DFT results

- Tl2HgSnTe4 (I-42m, No. 121): DFT-HSE06 computed E_gap 0.47 eV
- Ag2SiS3 (P2_1/c, No. 14): G0W0 with spin-orbit coupling computed E_gap 2.61 eV
- LiGa3As2Te2 (P-4m2, No. 115): DFT-HSE06 computed E_gap 1.40 eV
- Rb4OI2 (I4/mmm): DFT-HSE06 computed E_gap 2.02 eV
- Ag2ZnSiS4 (Pc): DD-r²SCANH with spin-orbit coupling computed E_gap 3.41 eV [experimental value: band gap = 3.28 eV (monoclinic, direct)]
- Hg27S26Cl (F-43m): DFT-HSE06 computed E_gap 0.00 eV
- Na2ZrTe3 (C2/m): DFT-HSE06 computed E_gap 1.28 eV
- CaCu2O4 (I4_1/a, No. 88): DFT-HSE06 computed E_gap 2.31 eV
- Mg2BiN (R-3m, No. 166): r²SCAN+rVV10 computed E_gap 0.00 eV
- calcium peroxide (I4/mmm, No. 139), start: r²SCAN: GW (G0W0 from r²SCAN) computed E_gap 6.42 eV
- MgAl2GeN4 (Pmn2_1, No. 31): r²SCAN+rVV10 computed E_gap 4.07 eV
- Mg56Si7CN48 (F222): DFT-HSE06 computed E_gap 2.74 eV
- Al31Si16BiTe16 (P2, No. 3): HSEsol computed E_gap 0.93 eV
- BiInSeS2 (P21/m): DFT-HSE06 computed E_gap 1.82 eV
- Ag3Sn2Si3P6 (I-43m, No. 217): DFT-r2SCAN computed E_gap 0.36 eV
- BaBi2O4 (C2/m): DFT-HSE06 computed E_gap 3.91 eV
- Ga2AlN3 (Imm2): DD-RSH-CAM with spin-orbit coupling computed E_gap 4.32 eV [experimental value: Ga2AlN3 (alloy, P63mc): band gap = 4.09 eV (film, photoluminescence peak)]
- In2AsP (P-4m2): DD-r²SCANH with spin-orbit coupling computed E_gap 0.82 eV
- Ca3SbN (Pm-3m, No. 221), start: r²SCAN: GW (G0W0 from r²SCAN) computed E_gap 1.48 eV
- In7Te10 (R32, No. 155): DD-r²SCANH with spin-orbit coupling computed E_gap 1.88 eV
- CeFe2Si2 (I4/mmm): DFT-r2SCAN computed E_gap 0.00 eV
- ZnBeSi2N4 (Pc): DFT-HSE06 computed E_gap 6.03 eV
- Ag2CdGeTeSe3 (Cm, No. 8): r²SCAN+rVV10 computed E_gap 0.16 eV
- KSrP (Pnma, No. 62): DFT-HSE06 computed E_gap 2.18 eV